Q: What does vdW-DF-cx give for fluorite-type iron disilicide (biaxially strained by +1% in the (111) plane)?
A: The average volume per atom is 13.1 Å³/atom.
When unstrained FeSi2 (P4/mmm) is measured, the volume is 12.47 Å³/atom (diffraction).

Task: estimate the rVV10 result for C$_{4}$H$_{8}$N$_{2}$O$_{2}$Te (space group P$\bar{1}$) (remark: doubtful).
Answer: effective mass of electrons 3.26 m₀

Q: What does evGW0@PBEsol give for gallium(III) chloride (space group P2$_{1}$/c) (at 8 GPa)?
A: The computed smallest direct gap is 5.590 eV.

Task: estimate the PBEsol+D3(BJ) result for elemental chlorine (space group Cmce).
Answer: reciprocal of the direction-averaged inverse hole effective mass 2.617 m₀